Simulation summary

1. OSSb (space group I4/mmm): HISS volume 17.1 Å³ per atom
2. wurtzite InN (space group P63mc): GFN1-xTB (tight binding) volume 17.4 Å³ per atom [experimental value: volume 15.39 Å³/atom (diffraction)]
3. La2P2PdPt (space group P-6m2), +1% (0001) biaxial strain: HSE06 hybrid DFT volume 21.1 Å³ per atom
4. BaIr2Sb2 (space group I4/mmm): r2SCAN meta-GGA volume 25.0 Å³ per atom
5. Cu2Pb3Se2Te3 (space group R3m): r²SCAN+rVV10 volume 26.0 Å³ per atom
6. SrMgCuZn (space group R3m): BEEF-vdW volume 25.0 Å³ per atom
7. Ag2Au (space group I4/mmm): PET-OMat-S (machine-learned potential) volume 17.8 Å³ per atom
8. ZnSe (zinc selenide) (space group R3m), +1% (0001) biaxial strain: r2SCAN meta-GGA volume 23.1 Å³ per atom [experimental value: unstrained ZnSe (F-43m): volume 22.76 Å³/atom (diffraction)]
9. Na2ScSe4Y (space group P2/m): optPBE-vdW volume 24.7 Å³ per atom
10. AgH (silver hydride) (space group P63/mmc): WC volume 9.9 Å³ per atom
11. S8Ti3Zr (space group R-3m): rVV10 volume 21.1 Å³ per atom
12. HfTe6TiZr (space group P312): optB88-vdW volume 30.7 Å³ per atom
13. AgAuS2 (space group C2/m), +1% uniaxial strain parallel to [100]: DFT-LDA volume 18.5 Å³ per atom
14. L12 AuNi3: r²SCAN+rVV10 volume 12.1 Å³ per atom
15. As3P (space group P-1): vdW-DF2 volume 26.8 Å³ per atom
16. Li2LaLuTe4 (space group P2/m): r2SCAN meta-GGA volume 30.0 Å³ per atom
17. MnO (space group Cmc21): PBEsol+U (remark: doubtful: it relaxed to a cell whose proportions differ from the given one's by over 8%) volume 13.3 Å³ per atom [experimental value: MnO (Fm-3m): volume 10.96 Å³/atom (diffraction)]
18. AlN2Sc (space group P-4m2), external pressure of 3 GPa: DFT (PBEsol) volume 12.1 Å³ per atom
19. Hf2InNb2 (space group I4/mmm): PET-OMat-S (machine-learned potential) volume 20.5 Å³ per atom
20. AgCMnSc2 (space group P4/mmm), +1.5% uniaxial strain parallel to [001]: HSE06 hybrid DFT volume 16.8 Å³ per atom
21. Nb2PtS8Ti (space group P3m1), +2.4% (0001) biaxial strain: HSE06+D3(BJ) volume 18.5 Å³ per atom
22. Lu2TaNbSe8 (space group C2): r2SCAN meta-GGA volume 24.2 Å³ per atom
23. HfTi2Zn3 (space group P-3m1): r2SCAN meta-GGA volume 16.1 Å³ per atom
24. Al2As3Ga2Sb (space group Fmm2): DFT-LDA volume 23.7 Å³ per atom
25. BrClIn2O2 (space group Pmm2): DFT-LDA volume 19.5 Å³ per atom
26. LaSeF (lanthanum fluoride selenide) (space group P-6m2): vdW-DF2 volume 23.0 Å³ per atom
27. TeP2O6F2 (space group P-3): SevenNet-0+D3(BJ) (machine-learned potential) volume 14.7 Å³ per atom
28. Al4Ti3W (space group C2/m): DFT-LDA volume 15.0 Å³ per atom
29. RhPd (space group I41/amd): r2SCAN meta-GGA volume 14.3 Å³ per atom
30. B2Ni2Sc (space group C2/c): MACE-MPA-0 (machine-learned potential) volume 11.0 Å³ per atom
31. PdAuO2 (space group R-3m): SevenNet-0 (machine-learned potential) volume 15.0 Å³ per atom
32. NbO (niobium monoxide) (space group Pm-3m), -0.5% uniaxial strain parallel to [111]: OFR2 volume 12.3 Å³ per atom [experimental value: unstrained NbO (Pm-3m): volume 12.44 Å³/atom (diffraction)]